First-principles data

DFT-PBEsol predicts that Mn3AlC [Pm-3m] has a magnetic moment of 0.74 μ_B/atom. In the lab, Mn3AlC (Pm-3m) shows a saturation moment per atom of 0.756 μB.

r2SCAN+rVV10 predicts that Cs8TeS [Fm-3m] has a magnetic moment of 0.00 μ_B/atom.

r2SCAN+rVV10 gives arsenic tritelluride [R3c, rhombohedral] a magnetic moment of 0.00 μ_B/atom.

DFT (r2SCAN) predicts that α-manganese arsenide has a magnetic moment of 1.82 μ_B/atom. Experimentally, it has a saturation moment per atom of 1.7 μB (hexagonal NiAs-type, single crystal, 0 K, magnetization).

DFT (r2SCAN) gives YFe5 [I4mm] a magnetic moment of 2.08 μ_B/atom.

DFT (r2SCAN) predicts that MnAlSi2 [Cmmm] has a magnetic moment of 0.34 μ_B/atom.

DFT (r2SCAN) gives aluminium phosphate [I-4, tetragonal] a magnetic moment of 0.00 μ_B/atom.

r2SCAN+U+rVV10 predicts that CoF<sub>12</sub>LiRh<sub>2</sub> [R-3, rhombohedral] (remark: the magnetic order is undecided) has a magnetic moment of 0.38 μ_B/atom.

hybrid DFT (HSE06) gives O<sub>3</sub>PbTc [Imma, orthorhombic] a magnetic moment of 0.00 μ_B/atom.

r2SCAN+rVV10 gives O<sub>7</sub>Ti<sub>2</sub>W [P1, triclinic] (remark: the magnetic order is undecided) a magnetic moment of 0.00 μ_B/atom.

DFT (r2SCAN) gives H<sub>6</sub>SrTh<sub>2</sub> [P-3m1, trigonal] a magnetic moment of 0.00 μ_B/atom.

DFT (r2SCAN) predicts that Sc3B [Cmcm] (remark: the magnetic order is undecided) has a magnetic moment of 0.25 μ_B/atom.

r2SCAN+rVV10 predicts that bismuth [Cmce, orthorhombic] has a magnetic moment of 0.00 μ_B/atom.

DFT (r2SCAN) predicts that Cu<sub>2</sub>LaSi<sub>2</sub> [I4/mmm, tetragonal] has a magnetic moment of 0.00 μ_B/atom.

DFT (r2SCAN) predicts that tetragonal Tb3FeCr2Te4 [P4mm, #99] (remark: 4f moments left out; the magnetic order is undecided) has a magnetic moment of 0.25 μ_B/atom.

r2SCAN+rVV10 gives TlFeO3 [P63/mmc] a magnetic moment of 0.00 μ_B/atom.

DFT (r2SCAN) predicts that Bi<sub>2</sub>Mn<sub>4</sub>O<sub>9</sub> [C2/c, monoclinic] has a magnetic moment of 0.53 μ_B/atom.

DFT (r2SCAN) gives Sc4MgFe2Ni [R3m] (remark: the magnetic order is undecided) a magnetic moment of 0.35 μ_B/atom.

DFT (r2SCAN) predicts that CoFeIr<sub>2</sub> [I-4m2, tetragonal] (remark: the magnetic order is undecided) has a magnetic moment of 1.19 μ_B/atom.

r2SCAN+rVV10 predicts that Ti2SeS2 [Fddd] (remark: the magnetic order is undecided) has a magnetic moment of 0.00 μ_B/atom.

DFT (r2SCAN) gives Mn<sub>5</sub>Pd<sub>4</sub>Sn<sub>3</sub> [I4/mmm, tetragonal] (remark: the magnetic order is undecided) a magnetic moment of 0.36 μ_B/atom.

DFT (r2SCAN) predicts that W2FePd [Cmme] (remark: the magnetic order is undecided) has a magnetic moment of 0.00 μ_B/atom.

r2SCAN+rVV10 predicts that FeNb<sub>4</sub>Te<sub>4</sub> [Ibam, orthorhombic] (remark: the magnetic order is undecided) has a magnetic moment of 0.00 μ_B/atom.

r2SCAN+rVV10 predicts that CdLi<sub>2</sub>SiTe<sub>4</sub> [I-42m, tetragonal] has a magnetic moment of 0.00 μ_B/atom.